Computed values

Compound  Space group  Case  Theory  Remark  Calculated band gap [eV]  measured
3R-WS2  R3m  sheet, 1 layer  PBE0@PBE  -  3.11  WS2 (R3m): optical gap = 2.02 eV (film, 1 layer, photoluminescence band centre)
gallium telluride  R3m, #160  isolated sheet, layer count 4  HSE06@PBE  -  0.86  GaTe (C2/m): band gap = 1.67 eV (nanostructure, 4 layers, room-temperature photoluminescence peak)
SiO2  -  (001) film, about 9 Å thick, with S for the outermost O  HSE06@PBE  -  4.21  -
CuPt-ordered GaP0.5As0.5  -  (11-20) face, film 4.0 angstroms in thickness  WC+SOC  -  1.74  bulk GaP0.5As0.5 (alloy, F-43m): band gap = 2.0 eV (300 K)
galena (lead sulfide)  -  (001) face, film 12.0 angstroms in thickness  PBEsol  -  1.11  bulk PbS (Fm-3m): band gap = 0.41 eV (powder, diffuse reflectance)
fcc ruthenium  -  (111) face, film 8.7 angstroms in thickness  PBEsol  -  0.00  bulk Ru (phase not stated): band gap = 0 eV (a metal, no gap)
Mo3Ta2  Fmmm, #69  (010) face, film 9.2 angstroms in thickness  r2SCAN  -  0.00  -
Cu2Ti  -  film, in (001) orientation,, approximately 9 Å thick, indexed in the unit cell of the ordered structure  PBEsol  -  0.00  -
AlScIn4N6  P3m1, #156  -  PBEsol  -  0.69  -
CrPtSb2  -  film, in (10-10) orientation,, ~7 Å thick, outermost Sb replaced by Bi  AM05  -  0.00  -
ordered Sn0.125Si0.375Ge0.5  Cm, #8  -  PBEsol  doubtful: the gap is so narrow that the bands may be crossed or inverted  0.08  -
BaGe5  Imma, #74  (110) face, film 6.3 angstroms in thickness  WC  -  0.00  -
ordered AlP0.5As0.5  R3m, #160  (11-20) face, film 6.0 angstroms in thickness  HSE06@PBE  -  1.01  -
TaNbAs2O10  Pmc21  -  r2SCAN  -  3.15  -
beta-gallium oxide  C2/m, #12  (100) face, film 17.7 angstroms in thickness  HSE06@PBE  -  4.21  bulk Ga2O3 (β, C2/m): optical gap = 4.7 eV (single crystal, (100) face, UV transmission)
epsilon-tricopper antimonide  Pmmn, #59  (100) face, film 6.4 angstroms in thickness  PW91  -  0.00  -
diamond (carbon)  -  -  WC  -  4.14  band gap = 5.5 eV (diamond)
ReMoS4  Pm, #6  isolated sheet, layer count 2  r2SCAN+rVV10  -  0.00  -
MoW2S3Se3  Cm, #8  isolated sheet, thickness 1 layer  PBE+D3(BJ)  -  1.69  -
A-type Lu2O3  P-3m1  (0001) surface, 5.7 Å film  rSCAN  -  3.98  bulk Lu2O3 (cubic, Ia-3): band gap = 5.8 eV
GeBi2Se2Te2  R3m  sheet, 1 layer  rev-vdW-DF2  -  0.39  -
scandium diboride  -  film, in (11-20) orientation,, ca. 8 Å thick  PBE  -  0.00  -
TiZrS2Se2  Pm, #6  isolated sheet, layer count 2  optB88-vdW  doubtful: so small a gap may close between the k-points  0.05  -
FeNi  -  film, in (001) orientation,, t_film ≈ 9 Å, surface ∥ parent {10-10}_hex, Mn replacing the outermost Fe  LDA (VWN)  -  0.00  -